First-principles data

crystal & symmetry & system & method & remark & result & expt. \\
\hline
KInS$_{2}$ & C2/c, No. 15 & geometry: r2SCAN-rVV10 & CAM-B3LYP & - & calculated band gap 5.92 eV & - \\
calcite-type cadmium(II) carbonate & - & - & r2SCAN, Reuss's bound at 300 K & - & bulk modulus 95 GPa & bulk modulus 97 GPa \\
MnGeP$_{2}$ (manganese germanium phosphide) & I$\bar{4}$2d, No. 122 & - & BLYP & - & volume 21.6 Å³/atom & - \\
γ-titanium monoaluminide & - & - & SCAN & - & volume 16.1 Å³/atom & - \\
enargite-type copper(I) tetrathiophosphate & - & r²SCAN-relaxed geometry & DD-RSH-CAM with spin-orbit coupling & - & calculated least direct gap 2.75 eV & - \\
GaNb$_{4}$S$_{8}$ & F$\bar{4}$3m, No. 216 & - & SCAN & - & calculated band gap 0.00 eV & band gap 0.13 eV (cubic lacunar spinel, single crystal, 300 K, infrared reflectivity) \\
Tl2Te & C2/c & - & vdW-DF2 & it relaxed far from the starting structure & volume 40.8 Å³/atom & volume 32.68 Å³/atom (293 K, diffraction) \\
CePt & Cmcm, No. 63 & - & HSE06 hybrid DFT & - & volume 24.6 Å³/atom & volume 23.78 Å³/atom (diffraction) \\
gamma-CuTi-type ZrAg & - & - & r2SCAN meta-GGA & - & lattice constant a 3.481 Å; lattice constant c 6.605 Å & a = 3.47 Å (TiCu type (B11)) \\
ZnTa2O6 & P42/mnm & - & PBE0 & - & lattice constant a 4.742 Å; lattice constant c 9.192 Å & - \\
Nd$_{2}$Zr$_{2}$O$_{7}$ (neodymium zirconium oxide) & Fd$\bar{3}$m, No. 227 & - & vdW-DF2 & - & longitudinal speed of sound 6.67 km/s; transverse speed of sound 3.77 km/s; Debye temperature 507 K & Debye temperature 514 K (pyrochlore, powder, calorimetric, heat capacity) \\
Heusler Cu$_{2}$MnIn & - & r²SCAN-relaxed geometry & RPA & from α-Mn and fcc In & formation energy -0.06 eV/atom & - \\
ZnAs & Pbca & - & revTPSS & - & lattice constant a 5.633 Å; lattice constant b 7.234 Å; lattice constant c 7.492 Å & a = 5.673, b = 7.275, c = 7.557 Å (300 K, diffraction, on the paper's own axes) \\
FeB-type hafnium monosilicide & - & - & PBE+D3 & - & lattice constant a 6.825 Å; lattice constant b 3.750 Å; lattice constant c 5.203 Å & a = 6.889, b = 3.772, c = 5.223 Å (diffraction, on the paper's own axes) \\
α-lithium ferrophosphate & - & - & PBE+U & - & static dielectric constant 9.7 & - \\
alpha-nickel monosulfide & P6$_{3}$/mmc, No. 194 & - & optB88-vdW & - & lattice constant a 3.457 Å; lattice constant c 5.227 Å & a = 9.616 Å (hexagonal) \\
Hg$_{2}$SO$_{4}$ (mercurous sulphate) & P2/c, No. 13 & - & PBE+D3 & - & volume 17.4 Å³/atom & volume 16.61 Å³/atom (diffraction) \\
Tl2Ba2CaCu2O8 & I4/mmm & - & vdW-DF3-opt2 & - & net magnetic moment 0.00 μB/atom & - \\
ferroelectric sodium nitrite & - & - & r2SCAN+D3, Reuss's bound, as under hydrostatic pressure & - & bulk modulus 31 GPa & bulk modulus 21.9 GPa (single crystal, X-ray diffraction in a diamond anvil cell) \\
KYbSiS$_{4}$ & P2$_{1}$, No. 4 & - & revPBE+D3 & - & lattice constant a 6.319 Å; lattice constant b 6.360 Å; lattice constant c 8.572 Å; cell angle β 109.14 degrees & a = 6.316, b = 6.557, c = 8.571 Å (single crystal, 298 K, single-crystal X-ray diffraction, on the paper's own axes) \\
CsCl-type CsBr & Pm-3m & - & DFT-LDA & - & lattice constant a 4.140 Å & a = 4.29 Å (CsCl type (B2), 298 K) \\
Tl2SeO4 & Pnma & - & r2SCAN0 & it relaxed far from the starting structure & elastic constant C33 25.6 GPa; elastic constant C44 4.2 GPa; elastic constant C66 7.7 GPa & - \\
L21 Rh$_{2}$MnSn & - & - & HSE06 hybrid DFT & - & volume 15.3 Å³/atom & volume 15.27 Å³/atom (diffraction) \\
B3 aluminium antimonide & - & - & optB88-vdW & - & volume 30.0 Å³/atom & volume 28.86 Å³/atom (diffraction) \\